Calculated properties

When a substitutional Ag impurity at the Pd site (4-fold site) in Y2Pd3ZnSi4 (space group P-4m2) (1-in-12 replacement) is calculated with SevenNet-0 (machine-learned potential), the ΔE_sub is 1.34 eV.
We ran r2SCAN meta-GGA on a substitutional Re impurity at the Pd site in Pd3In (space group Pm-3m) (1-in-24 replacement) (remark: doubtful) and found that its ΔE_sub is 2.25 eV.
We ran r2SCAN meta-GGA on a neutral Si monovacancy in TiIrSi (space group Pnma) (24-atom cell, chemical potentials of the pure elements) and found that its formation energy is 3.23 eV.
When a (001)-oriented surface of K2Ag2GeSe4 (space group Fddd) (slab thickness = 10.7 Å) is calculated with MS0, the electron affinity (EA) is 3.01 eV.
When a (010)-oriented surface of BaCuBiSe3 (space group P2_1/m) (slab thickness = 4.2 Å) is calculated with N12, the electron affinity (EA) is 2.61 eV.
When Ca2Ti2SO5 (space group Fmm2) is calculated with r2SCAN meta-GGA (remark: doubtful), the electron band mass is 2.03 m_0.
When Fe2CoNi (space group Pmmm) is calculated with MACE-MPA-0 (machine-learned potential), the ΔH_f is 0.00 eV per atom.
When a nanosheet of NpSeO5 (space group P2_1/m) (2-layer) is calculated with HSE06+D3(BJ) (remark: doubtful: the result may owe much to the strain of another method's geometry), the calculated electronic band gap is 3.28 eV.
We ran BEEF-vdW on a (100)-oriented surface of Sr2TiO3F2 (space group P4/nmm) (slab thickness = 3.8 Å) and found that its valence band maximum below the vacuum level is 6.31 eV.
We ran rVV10 on a nanosheet of ZrSn2S5Se (space group Cm) (1 layer thick) and found that its electron band mass is 0.74 m_0.
We ran PET-OMat-S (machine-learned potential) on Ga2STe2 (space group Cm) and found that its atomic volume is 30.1 Å³/atom.
When Bi substituting for Ge (5-fold site) in ZrNi2Ge3 (space group I4/mmm) (1 in 12) is calculated with r2SCAN meta-GGA, the ΔE_sub is 1.94 eV.
When Co3PtPd2 (space group C2/m) is calculated with HSE12s, the calculated electronic band gap is 0.00 eV.
When Sc6NiZn5 (space group Cmmm) is calculated with HSE06 hybrid DFT, the electronic density of states near the Fermi level (within about 0.4 eV) is 0.505 states/eV per atom.
We ran DFT (PBEsol) on the (110) surface of Ti2RuAu (space group P4/mmm) (4.3 Å film) and found that its electronic density of states near the Fermi level (within about 0.2 eV) is 1.145 states/eV per atom.
We ran DD-RSH-CAM on a substitutional P impurity at the C site in BaNCOI (space group Pnma) (1-in-8 replacement) (remark: doubtful) and found that its calculated widest DOS gap near the Fermi level E_F is 3.176 eV.
We ran r2SCAN meta-GGA on Co4PdNi3 (space group C2/m) and found that its calculated electronic band gap is 0.00 eV.
When a (10-10)-oriented surface of Mg2Co3Ga (space group P6_3/mmc) (slab thickness = 8.4 Å) is calculated with PET-OMat-S (machine-learned potential), the surface energy per unit area is 1.50 J m⁻².
When a substitutional Sn impurity at the Ga site in ordered In0.5Ga0.25Al0.25N (space group P-42m) (1-in-4 replacement) is calculated with r2SCAN meta-GGA (remark: doubtful), the ΔE_sub is 1.96 eV.
We ran r2SCAN meta-GGA on La2MnRh4B4 (space group C2/m) and found that its atomic volume is 14.2 Å³/atom.
When CdI2 (space group P-3m1) is calculated with rVV10, the atomic volume is 36.6 Å³/atom. Experiment gives CdI2 (P-3m1) a volume of 35.47 Å³/atom (diffraction).
When the (001) surface of Mg2Si (space group Pnma) (4.0 Å film) is calculated with PET-OMAD-S (machine-learned potential), the surface energy per unit area is 0.76 J m⁻².
We ran HSE06 hybrid DFT on a (110)-oriented surface of TiNb2Ru3 (space group P4/mmm) (slab thickness = 6.4 Å) and found that its electronic density of states near the Fermi level (within about 0.2 eV) is 0.533 states/eV per atom.
We ran HSE06 hybrid DFT on a substitutional Sn impurity at the Ca site in CaWO4 (space group I4_1/a) (1-in-8 replacement) and found that its ΔE_sub is 5.47 eV.